{"compound": "W2SSeTe2", "space_group": "P3m1", "system": "+3% biaxial strain in the (0001) plane, other dimensions held", "method": "GLLB-SC", "remark": "doubtful: the gap is so narrow that the bands may be inverted", "conduction-band effective mass [mₑ]": 0.53}
{"compound": "orthorhombic lead hafnium zirconium oxide (Pb2HfZrO6)", "space_group": "#25", "method": "PBE", "conduction-band effective mass [mₑ]": 0.33}
{"compound": "YNbCS", "space_group": "R3m", "system": "at 3 GPa", "method": "r2SCAN", "a-axis lattice constant [Å]": 3.435, "lattice parameter c [Å]": 18.33, "ρ_calc [g/cm³]": 6.007, "nearest-neighbor distance averaged over all atoms [Å]": 2.377, "shortest center-to-vertex distance in the S coordination polyhedron [Å]": 2.601, "maximum first-shell bond length around sulfur [Å]": 2.803}
{"compound": "C", "system": "sheet, +2% uniaxial strain in its plane, at right angles to a shortest lattice vector", "method": "GFN1-xTB (tight binding)", "remark": "without LO-TO splitting", "maximum zone-center phonon frequency (no LO-TO splitting) [cm-1]": 1465}
{"compound": "orthorhombic calcium zirconium silicide (CaZrSi2)", "space_group": "#38", "method": "MACE-MPA-0 (machine-learned potential)", "remark": "without LO-TO splitting", "maximum zone-center phonon frequency (no LO-TO splitting) [cm-1]": 338}
{"compound": "indium antimonide (InSb)", "system": "-1.2% uniaxial strain along [111]", "method": "rev-vdW-DF2", "ΔE vs. the undeformed cell [meV atom⁻¹]": 0.884, "stress along the uniaxial loading direction (positive for tension) [GPa]": -0.677}
{"compound": "rock-salt GeSe", "space_group": "Fm-3m", "method": "rev-vdW-DF2", "K0 [GPa]": 60, "measured": "GeSe (Pnma): bulk modulus = 37.9 GPa"}
{"compound": "Ra2SrP2O8", "space_group": "R-3m", "method": "HSE06", "theoretical min. direct gap [eV]": 7.330}
{"compound": "trigonal gold copper iodide (AuCu2I3)", "space_group": "#156", "system": "-1.2% uniaxial strain along [11-20]", "method": "PBE+D4", "direction-averaged hole mass mh (harmonic mean) [mₑ]": 0.327, "ΔE vs. the undeformed cell [meV atom⁻¹]": 0.363, "stress along the uniaxial loading direction (positive for tension) [GPa]": -0.327}
{"compound": "ZrNBr", "space_group": "Pmmn", "system": "+0.8% biaxial strain in the (001) plane", "method": "r²SCAN+D3(BJ)", "maximum first-shell bond length around zirconium [Å]": 2.153, "strain along the (001) plane normal [%]": -0.686}
{"compound": "Heusler LuCu2In", "space_group": "Fm-3m", "system": "at 5 GPa", "method": "PBE", "lowest optical-branch frequency at the BZ center (negative for an imaginary mode) [cm-1]": 126.7}
{"compound": "hexagonal N2Te", "space_group": "#194", "system": "on the lattice of WN2", "method": "PBEsol", "density of states within about 0.2 eV of the Fermi energy [states/eV per atom]": 0.281}
{"compound": "orthorhombic BN2Sc", "space_group": "#39", "system": "on the lattice of GaBN2", "method": "vdW-DF-C09", "conduction-band effective mass [mₑ]": 0.49}
{"compound": "WSeTe", "system": "sheet, +1% biaxial strain in its plane", "method": "PBE", "theoretical electronic band gap [eV]": 1.24}
{"compound": "MnFe2Ni3", "space_group": "C2/m", "system": "-1.5% biaxial strain in the (100) plane", "method": "PBE", "magnetic moment [μB/atom]": 1.51}
{"compound": "GeSi3O8", "space_group": "C2/m", "system": "+2.4% biaxial strain in the (001) plane", "method": "PBEsol", "a-axis lattice constant [Å]": 8.720, "b lattice parameter [Å]": 5.624, "lattice parameter c [Å]": 4.175, "ρ_calc [g/cm³]": 4.621, "nearest-neighbor distance averaged over all atoms [Å]": 1.810, "shortest center-to-vertex distance in the Ge coordination polyhedron [Å]": 1.891}
{"compound": "CuPt-ordered GaAlAs2", "space_group": "R3m", "system": "+2.4% uniaxial strain along [0001]", "method": "GW (G₀W₀@PBE)", "theoretical electronic band gap [eV]": 1.58}
{"compound": "rhombohedral zinc indium aluminum oxide (Zn3InAlO6)", "space_group": "#160", "system": "at 10 GPa", "method": "AM05", "theoretical electronic band gap [eV]": 0.00}
{"compound": "orthorhombic AlAs4B3", "space_group": "#44", "method": "PBE", "remark": "doubtful: it includes the strain energy of another functional's geometry", "formation energy per atom [eV per atom]": 0.51}
{"compound": "cubic Sb", "space_group": "#221", "method": "revPBE", "remark": "doubtful", "density of states within about 0.4 eV of the Fermi energy [states/eV per atom]": 0.493}
{"compound": "trigonal intermetallic AgPtCu", "space_group": "#156", "method": "PBE", "volume per atom [Å3/atom]": 15.1}
{"compound": "hexagonal intermetallic LaPt5", "space_group": "#191", "method": "PBEsol", "density of states within about 0.2 eV of the Fermi energy [states/eV per atom]": 0.719}
{"compound": "tetragonal BaO6PbSnTi", "space_group": "#131", "system": "-1.6% uniaxial strain along [001]", "method": "PBE", "conduction-band effective mass [mₑ]": 0.80}
{"compound": "monoclinic lithium tantalum niobium oxide (Li2TaNbO6)", "space_group": "#5", "system": "-0.75% biaxial strain in the (001) plane", "method": "r2SCAN", "ΔE vs. the undeformed cell [meV atom⁻¹]": 1.203, "mean in-plane stress (negative in compression) [GPa]": -2.171}
{"compound": "tetragonal SbTeTh", "space_group": "#129", "system": "+1.5% biaxial strain in the (001) plane, other dimensions held", "method": "LDA", "density of states within about 0.2 eV of the Fermi energy [states/eV per atom]": 0.461}
{"compound": "tetragonal N2SSeSn", "space_group": "#119", "method": "PBEsol", "ρ_calc [g/cm³]": 5.556, "nearest-neighbor distance averaged over all atoms [Å]": 2.105, "a-axis lattice constant [Å]": 3.556, "lattice parameter c [Å]": 12.19, "mean bond length between the Sn site and its 4 nearest neighbours [Å]": 2.074}
{"compound": "hexagonal tin carbide (SnC7)", "space_group": "#187", "method": "PBE+D3", "density of states within about 0.2 eV of the Fermi energy [states/eV per atom]": 0.079}
{"compound": "orthorhombic indium vanadium cobalt hydride (InV2CoH6)", "space_group": "#38", "method": "PET-OMat-S (machine-learned potential)", "volume per atom [Å3/atom]": 7.9}
{"compound": "CoMnSeTe", "system": "two-dimensional structure", "method": "LDA", "remark": "doubtful", "formation energy per atom [eV per atom]": 0.02}
{"compound": "rhombohedral magnesium zinc oxide (Mg3ZnO4)", "space_group": "#166", "method": "rigid-ion Morse (force field)", "volume per atom [Å3/atom]": 9.4}
{"compound": "trigonal potassium europium platinum arsenide (KEuPt2As2)", "space_group": "#164", "method": "PBE", "magnetic moment [μB/atom]": 1.15}
{"compound": "rutile TiO2", "space_group": "P42/mnm", "method": "PBEsol", "ρ_calc [g/cm³]": 4.291, "nearest-neighbor distance averaged over all atoms [Å]": 1.941, "a-axis lattice constant [Å]": 4.587, "lattice parameter c [Å]": 2.938, "mean bond length between the Ti site and its 6 nearest neighbours [Å]": 1.952, "measured": "density = 4.26 g/cm³ (rutile, white pigment), a = 4.593 Å (rutile)"}